Calculated properties

ordered W0.75Mo0.25S2 (P-6m2) was studied in MN12-SX, where its calculated bandgap energy equals 1.27 eV. In experiments on W0.75Mo0.25S2 (alloy, P63/mmc), the band gap is 2.27 eV (1 layer, 300 K, scanning tunnelling spectroscopy).
Within B1WC, ordered Ge0.5Si0.5O2 (P2/c) is found to have a calculated bandgap energy of 5.13 eV.
Within HSE06 hybrid DFT, Ba3As2O8 (R-3m) is found to have a calculated bandgap energy of 6.28 eV.
Within HISS+SOC, Ga3AlP3N (R3m) is found to have a calculated bandgap energy of 1.30 eV.
CdCoOS (P4/nmm) was studied in PBEsol+SOC, where its calculated bandgap energy equals 0.00 eV.
Within DFT (PBEsol), ordered Mg1.5Hg0.5MnS3 (P3m1) (remark: not the ground state) is found to have a calculated bandgap energy of 0.44 eV.
Within optPBE-vdW, Rb2NaHgF6 (Fm-3m) is found to have a calculated bandgap energy of 0.00 eV.
Within HSE06 hybrid DFT, In2SbAsS6 (Pmn21) is found to have a calculated bandgap energy of 2.01 eV.
Fe6InSi (P4/mmm) was studied in SOGGA11, where its calculated bandgap energy equals 0.00 eV.
InTaF6 (R-3m) was studied in CAM-B3LYP+SOC, where its calculated bandgap energy equals 7.82 eV.
Within HSE06 hybrid DFT, ordered LaP0.8As0.2 (Immm) (remark: doubtful: the gap is so narrow that the bands may be crossed or inverted) is found to have a calculated bandgap energy of 0.08 eV.
Within rMS-RPBEl, Zn2As (P4/nmm) is found to have a calculated bandgap energy of 0.00 eV.
Within HSE06 hybrid DFT, CdPb4Te5 (I4/mmm) is found to have a calculated bandgap energy of 0.65 eV.
LiBaAs (P-6m2) was studied in HSE06 hybrid DFT, where its calculated bandgap energy equals 1.25 eV.
Within r2SCAN meta-GGA, orthorhombic BaSi2 (Pnma) is found to have a calculated bandgap energy of 1.03 eV. Experimentally, BaSi2 (Pnma) has a band gap of 1.3 eV.
Within r²SCANh, Sn5C4Ge (I-4) is found to have a calculated bandgap energy of 1.02 eV.